Calculated properties

When MgCr4O8 (F-43m, no. 216) is calculated with revPBE (remark: doubtful: it includes the strain energy of another functional's geometry), the enthalpy of formation is -1.91 eV/atom. We ran PET-OMat-S (machine-learned potential) on Al4N3P (Amm2, no. 38) and found that its Voigt–Reuss–Hill shear modulus is 77.36 GPa, its Young's modulus (Voigt–Reuss–Hill average) is 196.0 GPa, its Poisson's ratio (Hill) is 0.267, its empirical Vickers hardness estimate is 11.68 GPa, its longitudinal wave velocity of the polycrystalline aggregate is 9.132 km/s and its polycrystalline transverse sound velocity is 5.148 km/s. When rock-salt HfN is calculated with LDA, the cell volume per atom is 11.1 A^3/atom. Experiment gives HfN (Fm-3m) a volume of 11.53 Å³/atom (diffraction). When Y2Sc3In2N7 (R3m) (-0.5% biaxial strain in the (0001) plane) is calculated with PBEsol, the cell volume per atom is 12.4 A^3/atom. We ran GFN1-xTB (tight binding) on TiMoS4 (P-6m2, no. 187) (remark: doubtful: it relaxed to a cell whose proportions differ from the given one's by over 8%) and found that its Voigt–Reuss–Hill shear modulus is 18.57 GPa, its Young's modulus (Voigt–Reuss–Hill average) is 50.01 GPa, its single-crystal elastic constant C11 is 138.9 GPa, its single-crystal elastic constant C12 is 49.67 GPa and its single-crystal elastic constant C13 is 15.28 GPa. We ran PBE on LiHTa2O6 (R3, no. 146) and found that its cell volume per atom is 9.9 A^3/atom. We ran LDA on Fe5Co2Ni3 (P2/m, no. 10) (+2% strain applied along the [010] axis) and found that its cell volume per atom is 10.6 A^3/atom. We ran r2SCAN on Pb2ZrSnO6 (Amm2, no. 38) (remark: doubtful: it includes the strain energy of another functional's geometry) and found that its enthalpy of formation is -2.18 eV/atom. We ran PBE on HfLi (P-6m2, no. 187) and found that its lowest Γ-point phonon frequency excluding acoustic modes (imaginary reported as negative) is 123.6 1/cm. When NiAs-type CuSn is calculated with WC, the theoretical electronic band gap is 0.00 eV. When K4OI2 (I4/mmm) (-2% biaxial strain in the (100) plane) is calculated with PBE, the strain energy is 3.210 meV/atom and the direction-averaged in-plane stress σip (positive for tension) is -0.694 GPa. We ran PBE on MnCuAl2 (P4/mmm, no. 123) and found that its density of electronic states g(E) within roughly 0.2 eV on either side of the Fermi level is 0.412 states/eV per atom, its Fermi-surface average of vF is 4.568 10⁵ m/s, its spin polarization ratio near the Fermi energy is -2.68 % and its largest single-site spin moment (m_max) is 2.216 μ_B. When CuAgGa2Se4 (I-4, no. 82) is calculated with B3LYP, the theoretical smallest direct gap is 1.584 eV. We ran PBEsol on MgZnSnO4 (Imma, no. 74) (biaxial ε∥ = +2%, (001) plane) and found that its cell volume per atom is 11.9 A^3/atom. We ran r2SCAN on SnZnO2 (P3m1, no. 156) (remark: doubtful: it includes the strain energy of another functional's geometry) and found that its enthalpy of formation is -1.22 eV/atom. We ran PET-OMat-S (machine-learned potential) on matlockite-type NdOCl and found that its cell volume per atom is 18.9 A^3/atom. In the lab, it shows a volume of 18.25 Å³/atom (diffraction).